| compound | symmetry | system | experiment | method | remark | work function [eV] |
|---|---|---|---|---|---|---|
| (100)-oriented Mn<sub>2</sub>AlB<sub>2</sub> MAB phase surface | - | 7.2 Å thin film | - | GGA-PBEsol | - | 4.61 |
| NiCu6 | - | (001) film, about 8 Å thick ({311} on the underlying cubic axes) | - | GGA-PBEsol | - | 4.65 |
| (11-20)-oriented ordered AlAs<sub>0.25</sub>Sb<sub>0.75</sub> surface | R3m | 6.4 Å thin film | - | GGA-PBEsol | doubtful | 5.02 |
| (001)-oriented PtCu<sub>4</sub> surface | Immm | 6.6 Å thin film | - | GGA-PBE | - | 4.43 |
| (001)-oriented CoNiSi<sub>2</sub> surface | P2<sub>1</sub> | 8.9 Å thin film | - | GGA-PBE | - | 4.68 |
| NaAuPb | Fmmm | (110) surface, 4.9 Å film | - | optB88-vdW | - | 3.64 |
| (010)-oriented HfTaNbC<sub>3</sub> surface | Imm2 | 9.0 Å thin film | - | GGA-PBE | - | 3.55 |
| HfSn<sub>2</sub>S<sub>5</sub>Se | - | P-on-S substitution (P<sub>S</sub>) (site 3 of 5) in a sheet, 10% P substitution | - | HSE | doubtful: the k-mesh, or the interpolation on it, may be too coarse | 6.70 |
| (110)-oriented L10 NiCu surface | - | 7.1 Å thin film | - | GGA-PBE | - | 4.80 |
| (010)-oriented Zr<sub>3</sub>MoC<sub>4</sub> surface | C2/m | 8.1 Å thin film | - | r2SCAN+rVV10 | - | 3.31 |
| (10-10)-oriented Hf<sub>3</sub>As<sub>2</sub>S<sub>3</sub> surface | P-62m | 18.6 Å thin film | - | PW91 | - | 4.23 |
| MoTe<sub>2</sub> | P2<sub>1</sub>/m | atomically thin sheet, thickness 1 layer | MoTe2 (1T' (monoclinic), P21/m): work function 4.5 eV (film, UPS) | LDA | - | 4.72 |
| GeSb<sub>2</sub>Te<sub>4</sub> | R3m | atomically thin sheet, thickness of 2 layers | - | optB88-vdW | doubtful | 5.43 |
| FeB-type HfSi | Pnma | (100) surface, 13.6 Å film | - | WC | - | 2.78 |
| D023 HfAl3 | I4/mmm | (100) surface, 8.0 Å film | - | r2SCAN+rVV10 | - | 4.39 |
| MgAl4 | P-1 | (010) surface, 9.4 Å film | - | LDA | - | 3.97 |
| Zr<sub>2</sub>S<sub>2</sub>SeTe | Pm | atomically thin sheet, thickness of 3 layers | - | PBE+D3(BJ) | - | 4.93 |
| (010)-oriented RbAgHfTe<sub>3</sub> surface | P2<sub>1</sub>/m | 6.3 Å thin film | - | GGA-PBE | - | 4.24 |
| (100)-oriented RuAl<sub>2</sub> surface | I4/mmm | 6.3 Å thin film | - | GGA-PBE | - | 4.27 |
| FeSb2 | Pnnm | (001) surface, 4.7 Å film | - | GGA-PBE | doubtful | 4.09 |
| (001)-oriented C54 TiSi<sub>2</sub> surface | Fddd | 12.7 Å thin film | TiSi2 (Fddd): work function 4 eV (approximate mid-value of reported values) | r²SCAN | - | 3.56 |
| Ag2GaSn | P-6m2 | (11-20) surface, 4.8 Å film | - | GGA-PBEsol | - | 4.29 |
| (110)-oriented AgCuAl<sub>2</sub> surface | P4mm | 9.9 Å thin film | - | GGA-PBEsol | - | 4.43 |
| (010)-oriented TiW surface | Cmmm | 6.8 Å thin film | - | GGA-PBE | - | 4.67 |
| MoReS<sub>4</sub> | Pmma | atomically thin sheet, thickness 1 layer | - | PBE+D3(BJ) | - | 4.47 |
| (100)-oriented alpha-ThSi2-type LaSi<sub>2</sub> surface | - | 8.5 Å thin film | - | GGA-PBE | - | 3.46 |
| (001)-oriented TaGaAs surface | C2 | 4.5 Å thin film | - | GGA-PBEsol | - | 3.97 |
| (11-20)-oriented Cd<sub>2</sub>Mn<sub>3</sub>Te<sub>5</sub> surface | R3m | 6.8 Å thin film | - | GGA-PBEsol | not the ground state | 4.76 |
| (001)-oriented B1 ZrN surface | - | 4.6 Å thin film | ZrN (Fm-3m): work function 3.9 eV | GGA-PBEsol | - | 2.66 |
| (110)-oriented fluorite-type PtAl<sub>2</sub> surface | - | 6.3 Å thin film | - | optB86b-vdW | - | 4.73 |
| 3R-NbSe<sub>2</sub> | R3m | atomically thin sheet, thickness 1 layer | NbSe2 (P63/mmc): work function 5.9 eV | LDA | - | 5.85 |
| ordered GaTe<sub>0.5</sub>Se<sub>0.5</sub> | - | neutral vacant Ga site (Va<sub>Ga</sub>) (site 2 of 6) in a sheet, 36-site supercell | - | SCAN | - | 5.44 |